Calculations on a (1 1 0) slab of tetragonal YScAgCu intermetallic (space group P4mm) (11.9 Å film) with PET-OMat-S (machine-learned potential) yield a γ_surf of 0.94 J m⁻². With GGA-PBEsol, we obtain for trigonal Ba₃NbO₉SrTa (space group P3m1) (remark: doubtful: the result may have an error that comes from the set-up or the analysis) an electron effective mass m* of 0.75 m0. Calculations on the (010) surface of SrScAgTe3 (space group P21/m) (8.5 Å film) with r²SCAN yield an electron affinity of 3.52 eV. Calculations on monoclinic zirconium nickel germanide Zr₂NiGe₂ (space group C2/m) with DFT-LDA yield a computed band gap of 0.00 eV. With r2SCAN+SOC, we obtain for a neutral C monovacancy in rhombohedral niobium vanadium carbide NbV₂C₂ (space group R3̄m) (35-atom cell) an electronic DOS in a window of about ±0.4 eV centered on the Fermi energy of 0.480 states/eV per atom. Calculations on a (1 0 0) slab of orthorhombic Ru₃Rh intermetallic (space group Imm2) (4.0 Å film) with r2SCAN+SOC (remark: doubtful: it includes the strain energy of another functional's geometry) yield a γ_surf of 3.18 J m⁻². Calculations on a (112̄0) slab of trigonal CdCl₆SbTl (space group P312) (13.7 Å film) with r²SCAN yield a computed band gap of 3.58 eV. Calculations on Sb substituting for Se in Sr2Fe3O3Se2 (space group Pbam) (1 in 8) with HSE yield a M_tot per cell of 47 μ_B and a maximum spin magnetic moment on a single atom of 3.509 μ_B. With HSEsol, we obtain for cubic WCr₄Ga intermetallic (space group F4̄3m) an electronic DOS in a window of about ±0.4 eV centered on the Fermi energy of 0.384 states/eV per atom. Calculations on a (1 0 0) slab of tetragonal CaCo₄In₆ intermetallic (space group I4̄2m) (9.9 Å film) with r²SCAN yield a mean nearest-neighbor separation of 2.569 Å, a separation of the film's two opposite outermost atomic planes of 8.944 Å and a minimum interatomic distance of 2.283 Å. With rVV10, we obtain for TeAsCl (space group P63mc) (remark: without LO-TO splitting) a highest Γ-point phonon frequency of 244 1/cm. Calculations on Ag2AlBS4 (space group C2) with r²SCAN yield a volume per atom of 18.6 Å³/atom. With HSE06+D3(BJ), we obtain for a Se-on-S substitution (2-fold site) in orthorhombic AsS₃Sb (space group Pnma) (1 in 24) a computed largest E_g near the Fermi energy of 1.709 eV and a computed E_gap (HOMO-LUMO) of 1.709 eV. When AsS3Sb (amorphous) is measured, the optical gap is 1.87 eV (film, 298 K, indirect allowed Tauc fit, after 532 nm laser illumination, optical transmission). Calculations on a (1 0 0) slab of orthorhombic ordered Cd₀.₂Hg₀.₈S₀.₄Se₀.₆ (space group Imm2) (8.5 Å film) with HSE yield a valence band maximum below the vacuum level of 5.99 eV. Calculations on monoclinic Ti₄Ta₄W₃ intermetallic (space group C2/m) with MACE-MPA-0 (machine-learned potential) yield a softest optical mode frequency at q = 0 (negative if unstable) of 37.51 1/cm. Calculations on a Ge-on-Sn substitution (8-fold site) in tetragonal yttrium scandium tin oxide Y₂Sc₄Sn₃O₂ (space group I4/mmm) (1 in 9) with r²SCAN yield a substitution energy E_sub of -0.57 eV. With HSE, we obtain for a Sb-on-Se substitution in tetragonal ordered Al₂CS₀.₅Se₀.₅ (space group I4̄) (1 in 8) a computed largest E_g near the Fermi energy of 0.879 eV, a computed E_gap (HOMO-LUMO) of 0.614 eV, a M_tot per cell of 1 μ_B and a maximum spin magnetic moment on a single atom of 0.265 μ_B. Calculations on a (112̄0) slab of trigonal RhPt₂Ga₂ intermetallic (space group P3̄m1) (8.2 Å film) with r2SCAN+SOC yield an electronic DOS in a window of about ±0.2 eV centered on the Fermi energy of 0.474 states/eV per atom. With LDA (VWN), we obtain for cubic Nb₃Mo₅ intermetallic (space group Im3̄m) an electronic DOS in a window of about ±0.4 eV centered on the Fermi energy of 0.583 states/eV per atom. Calculations on a (0001) slab of rhombohedral calcium palladium silicide Ca₂Pd₆Si (space group R3̄m) (5.0 Å film) with GGA-PBEsol yield a γ_surf of 1.28 J m⁻². Calculations on a La-on-Y substitution in a sheet of yttrium iodide YI₃ (1 in 8) with vdW-DF-cx yield a computed largest E_g near the Fermi energy of 3.035 eV and a computed E_gap (HOMO-LUMO) of 3.035 eV. Calculations on a neutral Si monovacancy in monoclinic CaNbO₇Si₂ (space group C2) (33-atom cell) with r²SCAN yield an average displacement of first-nearest-neighbor atoms away from the defect site of 0.324 Å and a largest host-atom relaxation distance of 0.638 Å. With r²SCAN, we obtain for a Ba-on-Cs substitution (next to 1 Bi, 4 Cs, 3 Rb and 3 Sb) in hexagonal BiCs₄Rb₂Sb (space group P6̄m2) (1 in 16) a substitution energy E_sub of -0.05 eV. With r²SCAN, we obtain for triclinic ordered Cs₀.₅Rb₀.₅CdSb₀.₅As₀.₅ (space group P1) a volume per atom of 33.5 Å³/atom. Calculations on a Cd-on-Cu substitution in rhombohedral CuNO₃ (space group R3̄c) (1 in 8) with MS1 (remark: doubtful: it includes the strain energy of another functional's geometry) yield a substitution energy E_sub of -0.66 eV. With PBEsol+D3(BJ), we obtain for a (1 0 0) slab of tetragonal CGe₄Sn (space group I4̄m2) (5.7 Å film, hydrogen-capped) an electronic DOS in a window of about ±0.2 eV centered on the Fermi energy of 0.055 states/eV per atom. Calculations on a neutral Sb-on-Al antisite (site 7 of 7) in triclinic Al₇As₂Sb₅ (space group P1) (42-atom cell) with r²SCAN yield an average displacement of first-nearest-neighbor atoms away from the defect site of 0.261 Å and a largest host-atom relaxation distance of 0.429 Å. With r²SCAN, we obtain for a (1 0 0) slab of tetragonal hafnium silicide Hf₈Si (space group I4/mmm) (13.9 Å film) an electron work function of 3.62 eV. With r²SCAN, we obtain for Pt substituting for Mo in MgMoN2 (space group P63/mmc) (1 in 8) an a-axis lattice constant of 2.940 Å, a length of lattice vector c of 10.50 Å, an average distance from the impurity site to the 6 nearest atoms of 2.237 Å and a relative change in volume per atom of 2.084 %. With r²SCAN, we obtain for orthorhombic MoPt₂ intermetallic (space group Cmmm) a volume per atom of 15.4 Å³/atom. In experiments on MoPt2 (Immm), the volume is 15.06 Å³/atom (diffraction). Calculations on tetragonal tin lead fluoride Sn₃PbF₁₂ (space group P4/mmm) with vdW-DF (remark: doubtful: the cell's symmetry or starting geometry may have kept it from a lower structure) yield a harmonic mean of the directional hole effective masses of 0.557 m0. Calculations on a neutral Ni-on-Fe antisite (next to 2 Co and 10 Ni) in orthorhombic Fe₃Co₂PtNi₆ intermetallic (space group Pmm2) (48-atom cell, from the pure elements) with GGA-PBEsol yield an E_f of 0.41 eV.